{"compound": "CsTe₂O₆", "space_group": "R3̄m", "expt.": "band gap = 1.36 eV (powder, diffuse reflectance)", "method": "r²SCAN", "theoretical energy gap [eV]": 1.0}
{"compound": "LuTlSCl₂", "space_group": "Pnma", "method": "HSE06", "theoretical energy gap [eV]": 3.6}
{"compound": "GaSi₄P", "space_group": "P3m1", "method": "HSE06", "theoretical energy gap [eV]": 1.3}
{"compound": "barium thiocyanate (Ba(SCN)₂)", "space_group": "C2/c", "method": "HSE06", "theoretical energy gap [eV]": 5.1}
{"compound": "Na₃CO₃F", "space_group": "R32", "method": "r²SCAN", "theoretical energy gap [eV]": 4.3}
{"compound": "KNa2P", "space_group": "Fm-3m", "method": "DD-RSH-CAM", "theoretical energy gap [eV]": 2.1}
{"compound": "PbMo6Se6S2", "space_group": "P-1", "method": "r²SCAN", "theoretical energy gap [eV]": 0.0}
{"compound": "LiCAF (LiCaAlF₆)", "space_group": "P312", "expt.": "LiCaAlF6 (P-31c): optical gap = 11.07 eV (VUV absorption edge at 112 nm)", "method": "r2SCANh", "theoretical energy gap [eV]": 9.9}
{"compound": "Be18Al2SiC11", "space_group": "P-3m1", "method": "r²SCAN", "theoretical energy gap [eV]": 0.4}
{"compound": "BeAlB2", "space_group": "P3m1", "method": "r²SCAN", "theoretical energy gap [eV]": 0.0}
{"compound": "intermetallic Na₂MgSn", "space_group": "P6₃/mmc", "method": "HSE06", "theoretical energy gap [eV]": 0.3}
{"compound": "lanthanum cadmium iodide La₃Cd₂I", "space_group": "P4/mmm", "method": "PBE", "theoretical energy gap [eV]": 0.0}
{"compound": "CsRbAu2Cl6", "space_group": "I-4m2", "method": "r2SCAN+D3", "theoretical energy gap [eV]": 0.5}
{"compound": "Th2Mn2I", "space_group": "Cmcm", "method": "r²SCAN", "theoretical energy gap [eV]": 0.0}
{"compound": "lithium nickel aluminum oxide Li₂NiAl₂O₅", "space_group": "Cm", "method": "r²SCAN", "theoretical energy gap [eV]": 2.9}
{"compound": "cesium silver chloride CsAgCl₂", "space_group": "Pna2₁", "expt.": "CsAgCl2 (Cmcm): band gap = 4.17 eV (powder, UV-vis absorption)", "method": "HSE06", "theoretical energy gap [eV]": 3.6}
{"compound": "Lu₃O₄I", "space_group": "R3̄m", "method": "r²SCAN", "theoretical energy gap [eV]": 2.9}
{"compound": "lanthanum osmium iodide LaOsI", "space_group": "P3̄m1", "method": "r2SCAN+rVV10", "theoretical energy gap [eV]": 0.0}
{"compound": "nickel aluminum silicide Ni₅Al₃Si₂", "space_group": "P4/mmm", "method": "PBE", "theoretical energy gap [eV]": 0.0}
{"compound": "orthorhombic dicalcium germanide", "method": "HSE06", "theoretical energy gap [eV]": 0.7}
{"compound": "AlCdSbTe", "space_group": "R3m", "method": "HSE06", "theoretical energy gap [eV]": 1.8}
{"compound": "lithium strontium iron fluoride LiSrFeF₆", "space_group": "P2₁/c", "method": "r2SCAN+U", "theoretical energy gap [eV]": 4.0}
{"compound": "SrLaAsTe", "space_group": "R3m", "method": "HSE06", "theoretical energy gap [eV]": 1.3}
{"compound": "BeGe₂Te", "space_group": "R3m", "method": "r2SCAN+rVV10", "theoretical energy gap [eV]": 0.4}
{"compound": "bismuth antimonide Bi₃Sb", "space_group": "Pnma", "method": "HSE06", "theoretical energy gap [eV]": 0.0}
{"compound": "sodium tantalum sulfide NaTaS₂", "space_group": "P6̄m2", "method": "HSE06", "theoretical energy gap [eV]": 0.9}
{"compound": "HPO₃", "space_group": "P2₁2₁2₁", "method": "r2SCAN+rVV10", "theoretical energy gap [eV]": 6.9}
{"compound": "intermetallic Co₇Ni", "space_group": "Im3̄m", "method": "PBE", "theoretical energy gap [eV]": 0.0}
{"compound": "rubidium sodium phosphide RbNa₂P", "space_group": "Pmmn", "method": "HSE06", "theoretical energy gap [eV]": 0.8}
{"compound": "rubidium iron selenide RbFeSe₂", "space_group": "I4̄m2", "method": "r²SCAN", "theoretical energy gap [eV]": 0.6}
{"compound": "barium lead tantalum oxide Ba₃Pb₂Ta₂O₁₂", "space_group": "P4/mmm", "method": "r²SCAN", "theoretical energy gap [eV]": 0.1}
{"compound": "zinc tin phosphide (ZnSnP₂)", "space_group": "Pmc2₁", "expt.": "ZnSnP2 (I-42d): band gap = 1.45 eV (298 K)", "method": "HSE06", "theoretical energy gap [eV]": 1.4}